| Formula | Space group | Theory | Volume [Å³/atom] | experimental value |
|---|---|---|---|---|
| α-LiNH2 | I-4 | r2SCAN | 7.8 | volume 8.13 Å³/atom (diffraction) |
| Y₈Rh₅C₁₂ | C2/m, no. 12 | r2SCAN | 14.6 | - |